DFT results

evGW0@r²SCAN run on ordered Hf0.5Zr0.5SeH2 [Pm] finished: calculated band gap = 1.32 eV
PET-OMat-S (machine-learned potential) run on CdBiSb [P1], neutral cadmium vacancy defect (VCd) (site 2 of 2), 36-atom cell, from the pure elements (remark: doubtful: it relaxed to a cell whose proportions differ from the given one's by over 8%) finished: formation energy = 0.45 eV
GFN1-xTB (tight binding) run on SiGeC2 [Pmn21] finished: hole mass (harmonic mean over directions) = 0.818 m_e, shear modulus (Hill average) = 99.52 GPa, Young's modulus (Hill average) = 250.9 GPa, energy of mixing from SiC and GeC in the P42/mnm structure = -72.15 meV/atom, Poisson's ratio (Hill average) = 0.261, Vickers hardness (empirical estimate) = 15.03 GPa
DFT-r2SCAN run on Y3MnAl3Ge2 [P-62m] finished: density of states within about 0.4 eV of the Fermi level = 0.458 states/eV per atom, spin polarisation near the Fermi level = -20.16 %, largest spin moment on one atom = 3.041 μB
DFT-HSE06 run on CaMgO4 [P21/c] finished: calculated band gap = 5.88 eV
DFT-PBEsol run on InGaAsSb [Pmm2], neutral As-on-Ga antisite (site 1 of 3), 24-atom cell, from the pure elements finished: formation energy = 1.47 eV
DFT (LDA) run on La2Pd6Zn(10-11) [P-3m1], 7.6 Å film finished: density of states within about 0.2 eV of the Fermi level = 0.315 states/eV per atom
PBEsol+SOC run on GdPd2Ga3 [P6/mmm] finished: density of states within about 0.4 eV of the Fermi level = 0.524 states/eV per atom, largest spin moment on one atom = 6.753 μB, largest orbital moment on one atom, in size = 0.056 μB
DFT-r2SCAN run on HfTa4VC4 [P2/m], neutral carbon interstitial (C_i), 30-atom cell, from the pure elements finished: formation energy = 0.25 eV
AM05 run on Sc2Se3 [R-3c] finished: electron effective mass = 1.08 electron masses
DFT-HSE06 run on Pd2Ge [P31m], copper incorporated on the palladium sublattice (CuPd) (11-fold site), 1 in 18 finished: density of states within about 0.4 eV of the Fermi level = 0.157 states/eV per atom
DFT-r2SCAN run on Sc6Ga2N(111) [Fm-3m], 15.0 Å film finished: mean distance to the nearest neighbour = 2.366 Å, distance between the film's outermost nuclei = 12.80 Å, shortest distance between two atoms = 2.151 Å
DFT-HSE06 run on ordered Sc3Hf0.5Zr0.5 [Pmm2] finished: density of states within about 0.4 eV of the Fermi level = 1.147 states/eV per atom, energy of mixing from Sc3Zr and Sc3Hf in the Pmmn structure = 0.429 meV/atom
DFT-HSE06 run on CuTa2O6 [Imm2], Ti substituting for Ta, 1 in 8 finished: lattice constant a = 5.584 Å, lattice constant b = 7.478 Å, lattice constant c = 5.208 Å, mean distance from the doped site to its 6 nearest neighbours = 2.010 Å, change in volume per atom = -0.005 %
DFT-HSE06 run on TaMoS2Se2 [P3m1], neutral Mo-on-Se antisite (site 1 of 4), 36-atom cell, from the pure elements (remark: doubtful: it includes the strain energy of another functional's geometry) finished: formation energy = 4.93 eV
DFT-PBEsol run on sodium peroxide [P-6m2] finished: volume = 12.8 Å³ per atom; vs expt.: NaO (P-62m): volume 12.48 Å³/atom (diffraction)